Ca2SiAl in Cmcm, #63 was studied in DFT (PBEsol), where its cell volume per atom equals 22.6 Å^3/atom.
Within MACE-MPA-0 (machine-learned potential), ReNi5 in Cmmm is found to have a cell volume per atom of 11.6 Å^3/atom.
Ti3La4O12 in R-3, #148 was studied in PET-OMAD-S (machine-learned potential) (remark: doubtful: this method may have relaxed the cell to another structure than the given one), where its cell volume per atom equals 12.8 Å^3/atom. In the lab, it shows a volume of 12.33 Å³/atom (diffraction).
Co3MoCr2Ta6 in Immm, #71 was studied in HISS, where its cell volume per atom equals 15.0 Å^3/atom.
Within DFT (PBEsol), chalcopyrite CdGeAs2 in I-42d is found to have a cell volume per atom of 25.0 Å^3/atom.
Within DFT (PBEsol), Cu2BeBr2Cl2 in Fmm2, #42 is found to have a cell volume per atom of 21.1 Å^3/atom.
Within DFT (PBEsol), Pd3RhSc4 in P4/mmm, #123 is found to have a cell volume per atom of 17.1 Å^3/atom.
ordered GaAs0.4Sb0.6 in R3m, #160 was studied in DFT (PBEsol), where its cell volume per atom equals 26.2 Å^3/atom.
Sn3GeS2Se6 in P3m1 (-1.6% biaxial strain in the (0001) plane) was studied in r²SCAN+D3(BJ), where its cell volume per atom equals 24.1 Å^3/atom.
Within WC, MoCaB4 in P6/mmm, #191 is found to have a cell volume per atom of 9.9 Å^3/atom.
Within DFT (r2SCAN), Al4NAs2P in R3m, #160 is found to have a cell volume per atom of 18.9 Å^3/atom.
Within r²SCAN+D3(BJ), selenium(IV) oxide in Pmc21, #26 is found to have a cell volume per atom of 14.2 Å^3/atom. Experiment gives SeO2 (P42/mbc) a volume of 14.75 Å³/atom (286 K, diffraction).
InScBi2O in P4/mmm, #123 was studied in DFT (PBEsol), where its cell volume per atom equals 22.9 Å^3/atom.
Within DFT (r2SCAN), Ta2Ba3O8 in R-3m, #166 is found to have a cell volume per atom of 17.5 Å^3/atom.
Within hybrid DFT (HSE06), Zn3MgSe3Te in Cm, #8 is found to have a cell volume per atom of 25.4 Å^3/atom.
Within DFT (r2SCAN), MgSr5O6 in C2/m, #12 is found to have a cell volume per atom of 15.9 Å^3/atom.